According to HSE06@PBE, a zinc substitutional on gold (site 2 of 2) in KAuCl4 (P2_1/c, no. 14) (on 1 of 4 sublattice sites) has a theoretical largest energy gap near the Fermi level of 2.509 eV, a theoretical occupied-unoccupied gap of 0.809 eV, a net spin magnetic moment per cell of 0.997 Bohr magnetons and a maximum local spin moment of 0.096 Bohr magnetons.
According to GGA-PBE, an indium substitutional on gallium (site 3 of 4) in ordered Ga0.625Al0.375N (Cm, no. 8) (on 1 of 10 sublattice sites) has a theoretical largest energy gap near the Fermi level of 2.516 eV and a theoretical occupied-unoccupied gap of 2.516 eV.
At the GGA-PBEsol level, neutral zinc on the mercury site in ordered Hg0.25Zn0.75Se0.5Te0.5 (Pmm2, no. 25) (periodic cell with 32 atoms) shows a theoretical largest energy gap near the Fermi level of 0.372 eV and a theoretical occupied-unoccupied gap of 0.372 eV.
According to HSE06@PBE, a neutral fluorine interstitial in Mg2SiO4 (Fd-3m, no. 227) (periodic cell with 28 atoms) (remark: doubtful) has a theoretical largest energy gap near the Fermi level of 3.535 eV. As measured, undoped Mg2SiO4 (forsterite, Pnma) has an optical gap of 7.5 eV (single crystal, onset of absorption, possibly excitonic, band gap may be higher, optical transmission).
At the PBEsol+D3 level, a neutral Na interstitial in KNaLi6Pb2O8 (P1) (36-atom cell) shows a theoretical largest energy gap near the Fermi level of 1.712 eV and a theoretical occupied-unoccupied gap of 0.000 eV.
At the GGA-PBE level, a neutral Te-on-P antisite in a sheet of AsPTe3 (30-atom cell) shows a theoretical largest energy gap near the Fermi level of 0.390 eV and a theoretical occupied-unoccupied gap of 0.000 eV.
According to rSCAN, ordered Sc0.6In0.2Al0.2N (Cm, no. 8) has a theoretical largest energy gap near the Fermi level of 1.599 eV and a theoretical occupied-unoccupied gap of 1.599 eV.
At the HSE level, ordered ZnSn0.5Ge0.5N2 (Pc, no. 7) shows a theoretical largest energy gap near the Fermi level of 1.902 eV and a theoretical occupied-unoccupied gap of 1.902 eV.
According to optB88-vdW, a neutral vacancy on the oxygen sublattice (next to 2 Nb) in TaNbO5 (Pm, no. 6) (periodic cell with 28 atoms) (remark: doubtful: the moment doesn't fit the electron count, so bands are partly filled on this k-mesh) has a theoretical largest energy gap near the Fermi level of 1.958 eV and a theoretical occupied-unoccupied gap of 0.000 eV.
According to r²SCAN, ordered W0.5Mo0.5Se0.5Te1.5 (P3m1, no. 156) has a theoretical largest energy gap near the Fermi level of 0.694 eV and a theoretical occupied-unoccupied gap of 0.694 eV.
At the PBE+D2 level, Cl substituting for Se (site 1 of 3) in Ge4SSe3 (Pm) (16.7% Cl) shows a theoretical largest energy gap near the Fermi level of 0.350 eV and a theoretical occupied-unoccupied gap of 0.000 eV. In the lab, GeS0.25Se0.75 (alloy, Pnma) shows a band gap of 1.27 eV (nanostructure, diffuse reflectance).
At the PBE0 level, a chlorine substitutional on selenium (next to 3 Mo) in ordered W0.5Mo0.5Se2 (P-6m2, no. 187) (doped with 6.25% chlorine) shows a theoretical largest energy gap near the Fermi level of 0.593 eV, a theoretical occupied-unoccupied gap of 0.000 eV, a net spin magnetic moment per cell of 1 Bohr magnetons and a maximum local spin moment of 0.283 Bohr magnetons. As measured, W0.5Mo0.5Se2 (monolayer, P63/mmc) has an optical gap of 1.65 eV (monolayer, 12 K, photoluminescence).
According to GFN1-xTB (tight binding), a germanium substitutional on phosphorus in wurtzite BP (on 1 of 18 sublattice sites) has a theoretical largest energy gap near the Fermi level of 2.389 eV and a theoretical occupied-unoccupied gap of 0.000 eV. As measured, undoped BP (F-43m) has a band gap of 2.0 eV (300 K).
At the GGA-PBEsol level, a gallium substitutional on germanium (site 2 of 2) in ordered Si0.5Ge2.5N4 (I-4, no. 82) (doped with 20% gallium) shows a theoretical largest energy gap near the Fermi level of 1.766 eV and a theoretical occupied-unoccupied gap of 0.000 eV.
At the HSEsol level, a tellurium substitutional on phosphorus (site 1 of 2) in Al3AsP2 (P3m1, no. 156) (on 1 of 18 sublattice sites) shows a theoretical largest energy gap near the Fermi level of 1.713 eV and a maximum local spin moment of 0.023 Bohr magnetons.
According to GGA-PBEsol, a fluorine substitutional on oxygen (site 1 of 2) in YSi2NbO8 (I-4, no. 82) (on 1 of 16 sublattice sites) has a theoretical largest energy gap near the Fermi level of 2.700 eV and a theoretical occupied-unoccupied gap of 0.000 eV.
According to HSE, a neutral Si-on-Ge antisite in SnGeSi6 (P-42m) (32-atom cell) has a theoretical largest energy gap near the Fermi level of 0.703 eV and a theoretical occupied-unoccupied gap of 0.703 eV.
According to LDA, a neutral vacancy on the oxygen sublattice (next to 2 Al and 1 Ge) in Al4GeO8 (C2/m, no. 12) (periodic cell with 26 atoms) has a theoretical largest energy gap near the Fermi level of 2.462 eV and a theoretical occupied-unoccupied gap of 2.462 eV.
According to PBE0@PBE, Cd2HgS3 (P3m1, no. 156) has a theoretical largest energy gap near the Fermi level of 1.962 eV and a theoretical occupied-unoccupied gap of 1.962 eV.
According to r²SCAN, a neutral vacancy on the scandium sublattice (site 1 of 3) in Sc3Ga2AlN6 (Cm, no. 8) (periodic cell with 36 atoms) has a theoretical largest energy gap near the Fermi level of 1.317 eV and a theoretical occupied-unoccupied gap of 0.200 eV.
According to r²SCAN, Pb substituting for Al in AlVC2 (R3m) (1 in 7) has a theoretical largest energy gap near the Fermi level of 0.878 eV and a theoretical occupied-unoccupied gap of 0.000 eV.
According to PBE0@PBE, ordered Sn0.5Ge0.25Si0.25O2 (Cmmm, no. 65) has a theoretical largest energy gap near the Fermi level of 3.627 eV and a theoretical occupied-unoccupied gap of 3.627 eV.
At the PBE+D3 level, Ba substituting for K in KCaCO3F (P-6m2) (1 in 4) shows a theoretical largest energy gap near the Fermi level of 4.217 eV and a theoretical occupied-unoccupied gap of 0.000 eV.
According to rSCAN, cubic ZnS has a theoretical largest energy gap near the Fermi level of 2.712 eV and a theoretical occupied-unoccupied gap of 2.712 eV. Experiment gives it a band gap of 3.68 eV (zinc blende, direct, bulk).
According to PBE+D3, ordered Mg0.5Cd0.5SnO3 (R3, no. 146) has a theoretical largest energy gap near the Fermi level of 1.498 eV and a theoretical occupied-unoccupied gap of 1.498 eV.
At the HSE03 level, Bi substituting for Se (site 2 of 3) in In4Se3S (P3m1) (8.33% Bi) shows a theoretical largest energy gap near the Fermi level of 0.559 eV and a theoretical occupied-unoccupied gap of 0.000 eV.
According to HSE, a neutral S vacancy in WS2 (P63/mmc) (24-atom cell) (remark: doubtful: the step to a band edge, which was taken from another method's bands, may not hold here) has a theoretical largest energy gap near the Fermi level of 0.934 eV and a theoretical occupied-unoccupied gap of 0.934 eV. Experimentally, undoped WS2 (2H, P63/mmc) has a band gap of 1.35 eV.
At the WC level, a neutral vacancy on the carbon sublattice in In2CS (R3m, no. 160) (periodic cell with 28 atoms) shows a theoretical largest energy gap near the Fermi level of 0.937 eV and a theoretical occupied-unoccupied gap of 0.000 eV.
According to WC, GeSc2Se2Te2 (Imm2, no. 44) has a theoretical largest energy gap near the Fermi level of 0.340 eV and a theoretical occupied-unoccupied gap of 0.340 eV.
At the GGA-PBEsol level, a neutral nitrogen interstitial in löllingite-type RuAs2 (periodic cell with 24 atoms) (remark: doubtful: the moment doesn't fit the electron count, so bands are partly filled on this k-mesh) shows a theoretical largest energy gap near the Fermi level of 0.310 eV and a theoretical occupied-unoccupied gap of 0.000 eV. Measurements on undoped RuAs2 (Pnnm) find a band gap of 0.69 eV (powder, temperature-dependent resistivity).
According to HSE06@PBE, ordered In0.6Al0.4P0.6As0.4 (Cm, no. 8) has a theoretical largest energy gap near the Fermi level of 1.691 eV and a theoretical occupied-unoccupied gap of 1.691 eV.
According to HSE, a 2D form of MoSe2 has a theoretical largest energy gap near the Fermi level of 1.903 eV and a theoretical occupied-unoccupied gap of 1.903 eV.